CoCuSe2 (space group #160) / r²SCAN+rVV10 / formation energy from the elements: -0.22 eV per atom
Ti3B (space group #63) / r²SCAN / formation energy from the elements: -0.35 eV per atom
Os8Ta5Ho3 (space group #221) / r²SCAN / bulk modulus: 238 GPa
YNaS2 (space group #166) / HSE06 / calculated band gap: 3.27 eV; vs experiment: YNaS2 (R-3m): band gap 4.01 eV (doped, band edge in photoluminescence excitation)
Al2Co4MoHf (space group #123) / r²SCAN / modulus of elasticity in shear: 109 GPa / Young's modulus E: 275 GPa
In3Na (space group #62) / r²SCAN / calculated band gap: 0.00 eV
HfMoMnCo3Zn2 (space group Pmm2) / r²SCAN / max. atomic moment: 3.11 Bohr magnetons / μ_0M_s: 0.15 T / Fermi-level spin polarization magnitude: 41 % / min(E_non-FM) − EFM: -64.8 meV per magnetic atom
PtNiSc2 (space group #225) / r²SCAN / calculated band gap: 0.00 eV
enargite-type Cu3PS4 / r²SCAN / modulus of elasticity in shear: 39 GPa / Young's modulus E: 102 GPa
MnCoAl2 (space group P4/mmm) / r²SCAN / formation energy from the elements: -0.41 eV per atom
CoIr2Sb (space group #139) / r²SCAN / modulus of elasticity in shear: 93 GPa / Young's modulus E: 246 GPa
W2Ti3B4C3(10-13) surface (space group #187) / r²SCAN / surface energy γ: 2.76 J m⁻²